DFT results

When CuZr2 (I4/mmm) is measured, the volume is 19.33 Å³/atom (diffraction). PBE gives C11b CuZr2 a cell volume per atom of 19.5 A^3/atom. MACE-MPA-0 (machine-learned potential) predicts that TaMoC2 (space group P4/mmm) has a K0 of 383 GPa. LDA gives hexagonal Sn3P4 (space group P63/m) (remark: without LO-TO splitting) a highest phonon wavenumber at q = 0 (without LO–TO splitting) of 380 cm⁻¹. PBEsol predicts that orthorhombic Co2PtPd (space group Cmmm) (no spin) has a density of states within about 0.4 eV of the Fermi energy of 2.307 states/eV per atom. r2SCAN+rVV10 gives trigonal Zr2Si3C3Sn2 (space group P3m1) a density of states within about 0.2 eV of the Fermi energy of 0.498 states/eV per atom. PBEsol predicts that a 2D slab of TiSeTe has a mean in-plane stiffness (2D Young's modulus) of 21.86 N/m. PBE predicts that delafossite AgTaN2 (+0.5% biaxial strain in the (11-20) plane) has a cell volume per atom of 13.8 A^3/atom. PBEsol predicts that rhombohedral InGaPSb (space group R3m) (+0.75% biaxial strain in the (0001) plane) has a cell volume per atom of 27.2 A^3/atom. Experiment gives PbSe (Fm-3m) a zone-centre TO phonon of 5.5 meV (rock-salt). PET-MAD-S 1.6 (machine-learned potential) predicts that rock-salt PbSe (remark: without LO-TO splitting) has a highest phonon wavenumber at q = 0 (without LO–TO splitting) of 47 cm⁻¹. When unstrained Ti2InN (P63/mmc) is measured, the density is 6.54 g/cm³ (theoretical density from lattice parameters). When unstrained Ti2InN (hexagonal, P63/mmc) is measured, a = 3.07, c = 13.97 Å. r2SCAN predicts that Ti2InN (space group P63/mmc) (-2.25% uniaxial strain along [11-20]) has a c of 14.14 Å, a mass density of 6.577 g/cm³, a mean distance to the closest neighbouring atom of 2.307 Å, a min. Ti–1NN distance of 2.084 Å, a largest Ti–ligand distance in the first coordination shell of 2.108 Å and an average transverse strain of 0.518 %. r2SCAN predicts that a 2D slab of ordered Cd0.75Zn0.25I2 (remark: doubtful) has an average electron effective mass of 0.43 m_e. PBEsol predicts that monoclinic Ti4Ni4GeSi3 (space group Pm) has a cell volume per atom of 13.0 A^3/atom. PBE+U predicts that Ca2FeTaO6 (space group P21/m) has a cell volume per atom of 12.0 A^3/atom. SevenNet-l3i5 (machine-learned potential) gives triclinic CsRbLu2Se4 (space group P1) a ΔHf of -1.71 eV per atom. PBE gives cubic MoNiSi (space group F-43m) a cell volume per atom of 14.7 A^3/atom. r2SCAN0 predicts that rhombohedral Cu3TeS3Cl (space group R3m) (-2.4% biaxial strain in the (10-10) plane) has a calculated minimum direct band gap of 2.563 eV. rSCAN gives monoclinic Ge4S2SeTe (space group Pm) (+1% biaxial strain in the (001) plane) an average electron effective mass of 0.25 m_e. rev-vdW-DF2 predicts that CrNbS2Se2 (space group P2/m) (+2.4% uniaxial strain along [010]) has a cell volume per atom of 19.8 A^3/atom. PBE gives hexagonal ScMn6P4 (space group P-6m2) a ΔHf of -0.73 eV per atom. MACE-MPA-0 (machine-learned potential) gives monoclinic CoNi3Si8 (space group C2/m) (+2.4% shear strain between [010] and [100]) a strain energy per atom of 1.137 meV/atom and a shear stress of 1.140 GPa. Experimentally, unstrained TiO2 (rutile, P42/mnm) has a smallest direct gap of 3.2 eV. HSE03 predicts that rutile TiO2 (space group P42/mnm) (+3.6% biaxial strain in the (001) plane) has a calculated minimum direct band gap of 3.103 eV. r2SCAN predicts that CdZnIn4O8 (space group F-43m) (+1.5% uniaxial strain along [001]) has a cell volume per atom of 13.5 A^3/atom. PBEsol gives rhombohedral Na2TaNbO6 (space group R3) (+0.75% shear strain between [1-100] and [0001]) a strain energy per atom of 0.058 meV/atom and a shear stress of 0.205 GPa. PBE gives rhombohedral InAlAsSb (space group R3m) (at 1 GPa) (remark: doubtful: the gap is so narrow that the bands may be crossed or inverted) a calculated bandgap of 0.07 eV. r2SCAN+D3(BJ) gives In4S3Se3 (space group P2/m) (+1.5% biaxial strain in the (001) plane) a lattice parameter along the a axis of 6.808 Å, a cell length b of 3.935 Å, a c of 9.235 Å, a mass density of 5.319 g/cm³, a mean distance to the closest neighbouring atom of 2.629 Å and a min. In–1NN distance of 2.539 Å. PET-OMat-S (machine-learned potential) gives orthorhombic LuAlO3 (space group Imma) (+4.5% shear strain between [100] and [010]) a strain energy per atom of 6.569 meV/atom and a shear stress of 4.618 GPa. As measured, LaAlO3 (R-3c) has a band gap of 5.6 eV (single crystal, optical measurement). PBEsol0 gives trigonal LaAlO3 (space group P3m1) a calculated minimum direct band gap of 4.647 eV. Measurements on BaRuO3 (Pm-3m) find a saturation moment per atom of 0.16 μB (3C cubic perovskite). PBE predicts that cubic perovskite BaRuO3 (space group Pm-3m) has a magnetic moment per atom of 0.34 μB/atom. TPSS predicts that orthorhombic PbH4 (space group Cmcm) has a density of states within about 0.2 eV of the Fermi energy of 0.145 states/eV per atom. As measured, unstrained LiCl (Fm-3m) has an electronic permittivity of 2.75 and a refractive index of 1.662 (at 589 nm, 298 K). PBEsol gives B1 LiCl (+1% biaxial strain in the (111) plane) a ⟨ε∞⟩ of 3.062, a zero-frequency electronic refractive index (directional average) of 1.750 and a linear birefringence (e-ray index minus o-ray index) of 0.000. HSE06 predicts that a 2D slab of Bi2ScSbSe2Te4 has a calculated minimum direct band gap of 1.691 eV. When GeBr4 (P21/c) is measured, the volume is 34.68 Å³/atom (93 K, diffraction). LDA predicts that cubic GeBr4 (space group P-43m) has a cell volume per atom of 31.0 A^3/atom.